According to DFT (LDA), TiMoN2 (space group P-3m1, trigonal) (+0.5% (0001) biaxial strain) has a mean Fermi velocity of 3.482 10⁵ m/s, an energy relative to the unstrained cell of 1.034 meV/atom and a mean in-plane stress, positive in tension of 3.442 GPa. At the PET-OMat-S (machine-learned potential) level, Ga5As3Sb2 (space group R3m, rhombohedral) (+3.6% biaxial strain in (11-20), no Poisson relaxation) shows an energy relative to the unstrained cell of 24.93 meV/atom and a mean in-plane stress, positive in tension of 3.855 GPa. At the DFT-PBEsol level, LuScSi2O7 (space group C2, monoclinic) (+3.6% (100) biaxial strain) shows an energy relative to the unstrained cell of 20.84 meV/atom and a mean in-plane stress, positive in tension of 7.748 GPa. According to DFT-PBEsol, InGaN2 (space group Cm, monoclinic) (uniaxially strained by -4.5% along [001], zero transverse strain) has a mean distance to the nearest neighbour of 1.970 Å, a shortest distance from In to its first shell of neighbours of 2.080 Å and a longest distance from In to its first shell of neighbours of 2.135 Å. According to WC, Co4HfZrSi4 (space group C2/m) (remark: doubtful: it includes the strain energy of another functional's geometry) has a formation energy of -0.8 eV per atom. At the HSE06@PBE level, a 2D slab of SnSe (in-plane strain: -1%, biaxial) shows an ionization energy of 4.5 eV. According to DFT-PBEsol, a 2D slab of Mg2Cd2I5Cl3 (in-plane strain: +2%, biaxial) has an energy relative to the unstrained cell of 3.761 meV/atom and a mean in-plane stress, positive in tension of 0.725 N/m. At the CHGNet 0.3.0 (machine-learned potential) level, In3GaSe4 (space group I-42m, tetragonal) (-0.5% (001) biaxial strain) shows an energy relative to the unstrained cell of 0.108 meV/atom and a mean in-plane stress, positive in tension of -0.118 GPa. At the DFT-PBE level, RbLuSe2 (space group R-3m, rhombohedral) (+3% axial strain in the [0001] direction) shows a lattice constant a of 4.140 Å, a lattice constant c of 24.65 Å, a density of 5.695 g/cm³, a mean distance to the nearest neighbour of 3.014 Å, a shortest distance from Lu to its first shell of neighbours of 2.854 Å and a longest distance from Lu to its first shell of neighbours of 2.854 Å. Experimentally, unstrained RbLuSe2 (R-3m) has a = 4.129, c = 23.614 Å (153 K, X-ray diffraction). At the rev-vdW-DF2 level, GeSb2S4 (space group R3m, rhombohedral) shows a density of 4.524 g/cm³, a mean distance to the nearest neighbour of 2.663 Å, a lattice constant a of 3.870 Å, a lattice constant c of 37.74 Å and a mean distance from the S site to its first shell of neighbours of 2.797 Å. At the PET-MAD-S 1.6+D3(BJ) (machine-learned potential) level, RbSnBr3 (space group Pm-3m, cubic) (remark: without LO-TO splitting) shows a highest zone-center phonon of 71 cm⁻¹. According to PET-OMat-S (machine-learned potential), MoSi2C3 (space group P3m1, trigonal) (remark: without LO-TO splitting) has a highest zone-center phonon of 829 cm⁻¹. At the DFT-PBEsol level, TiGeO4 (space group F-43m, cubic) (P = 4.5 GPa) shows a volume of 22 Å³ per atom. At the DFT-HSE06 level, Y3LuO6 (space group R3, rhombohedral) (+3.6% (0001) biaxial strain) shows a calculated band gap of 5.3 eV. According to LAK, LaYLu2O6 (space group R32, rhombohedral) has an electron effective mass of 0.61 electron masses. According to DFT (LDA), CuPt-ordered InGaSb2 (+1% (0001) biaxial strain) has an energy relative to the unstrained cell of 1.972 meV/atom and a mean in-plane stress, positive in tension of 0.973 GPa.